At the rev-vdW-DF2 level, YIrAl (space group Imma) (remark: doubtful: it includes the strain energy of another functional's geometry) shows an energy of formation of -0.88 eV/atom. At the DFT (LDA) level, CuAgGa2O4 (space group P3m1) (2/2 superlattice) shows an energy of formation of -1.26 eV/atom. At the DFT-PBE level, MgInNb6 (space group Pm-3) (1/1 superlattice) (remark: doubtful: it includes the strain energy of another functional's geometry) shows an energy of formation of 0.15 eV/atom. At the DFT (r2SCAN) level, TiMoSiGe (space group P-6m2) (4/4 superlattice) shows an energy of formation of -0.27 eV/atom. According to DFT-PBEsol, CdZnS2 (space group P3m1) has an energy of formation of -0.70 eV/atom. At the DFT (LDA) level, CdSO4 (space group Cmcm) (remark: doubtful: it includes the strain energy of another functional's geometry) shows an energy of formation of -1.68 eV/atom. As measured, CdSO4 (Pmn21) has a formation enthalpy of -1.5999 eV/atom (298 K). At the DFT-PBEsol level, CoPtNi2Cu2 (space group P3m1) (2 + 2 superlattice) shows an energy of formation of 0.06 eV/atom. At the DFT (r2SCAN) level, Ga4PAs2Sb (space group Amm2) shows an energy of formation of -0.37 eV/atom. According to SevenNet-l3i5 (machine-learned potential), a two-dimensional structure of Cr2S2Se (remark: doubtful: it includes the strain energy of another functional's geometry) has an energy of formation of -0.34 eV/atom. According to DFT (LDA), Co4NiPtCu2 (space group P2/m) (1/1 superlattice) (remark: doubtful: it includes the strain energy of another functional's geometry) has an energy of formation of 0.11 eV/atom. At the MACE-MPA-0+D3(BJ) (machine-learned potential) level, a two-dimensional structure of Bi2Te3 shows an energy of formation of -0.15 eV/atom. According to PET-OMat-S (machine-learned potential), La2Pt2SiGe (space group Imm2) (1/1 superlattice) has an energy of formation of -1.13 eV/atom. According to PET-MAD-S 1.6 (machine-learned potential), HfZrCN (space group C2/m) (1/1 superlattice) has an energy of formation of -1.59 eV/atom. At the DFT (LDA) level, Ti2Pt2SiGe (space group P-4m2) (2 + 2 superlattice) shows an energy of formation of -0.95 eV/atom. According to rSCAN, orthorhombic PtSi (remark: doubtful: it includes the strain energy of another functional's geometry) has an energy of formation of -0.66 eV/atom. As measured, PtSi (Pnma) has a formation enthalpy of -120 kJ/mol (298.15 K). According to PET-MAD-S 1.6 (machine-learned potential), Zr2HfTaGe4 (space group Pmmm) (1 + 1 superlattice) has an energy of formation of -0.41 eV/atom. At the DFT (LDA) level, MoVTeSSe2 (space group P3m1) (1/1 superlattice) (remark: doubtful: it includes the strain energy of another functional's geometry) shows an energy of formation of -0.66 eV/atom. According to MACE-MPA-0 (machine-learned potential), Fe2TeSeS2 (space group Pm) (2/2 superlattice) has an energy of formation of -0.30 eV/atom. At the DFT-PBEsol level, ZrNbTi2Ge4 (space group Pmmm) (1/1 superlattice) shows an energy of formation of -0.51 eV/atom. At the SevenNet-l3i5 (machine-learned potential) level, SrCaScReO6 (space group F-43m) (1/1 superlattice) shows an energy of formation of -2.60 eV/atom. According to PET-OMat-S (machine-learned potential), MoWN2 (space group P3m1) (4/4 superlattice) has an energy of formation of -0.39 eV/atom. According to DFT-PBEsol, GaSbAl2N2As2 (space group P3m1) (1/1 superlattice) has an energy of formation of -0.07 eV/atom. According to PBE+D3(BJ), PbSiSn2 (space group R3m) (remark: doubtful: it includes the strain energy of another functional's geometry) has an energy of formation of 0.24 eV/atom. At the MACE-MPA-0 (machine-learned potential) level, Cu2InGaO4 (space group P-6m2) (2/2 superlattice) shows an energy of formation of -1.33 eV/atom. At the r2SCAN+rVV10 level, PtNiCu (space group P3m1) (remark: doubtful: it includes the strain energy of another functional's geometry) shows an energy of formation of -0.03 eV/atom. According to SevenNet-0 (machine-learned potential), FeNiB2 (space group Pmc21) has an energy of formation of -0.32 eV/atom. According to PET-OMAD-S (machine-learned potential), In2Al2As2BiSb (space group Pmm2) (2/2 superlattice) has an energy of formation of -0.12 eV/atom. At the DFT-PBE level, ZrTiSi2 (space group P21/m) (2/2 superlattice) (remark: doubtful: it includes the strain energy of another functional's geometry) shows an energy of formation of -0.83 eV/atom. According to PET-MAD-S 1.6+D3(BJ) (machine-learned potential), BaSrCa2N2Cl2 (space group R3m) (1 + 1 superlattice) has an energy of formation of -1.80 eV/atom. At the DFT (LDA) level, HfBiZn (space group Pmmn) (2 + 2 superlattice) (remark: doubtful: it includes the strain energy of another functional's geometry) shows an energy of formation of 0.03 eV/atom. At the DFT (LDA) level, Al2SbAs (space group P-4m2) (3/3 superlattice) shows an energy of formation of -0.32 eV/atom. According to DFT (LDA), a sheet of BiAsSe2Te has an energy of formation of -0.16 eV/atom.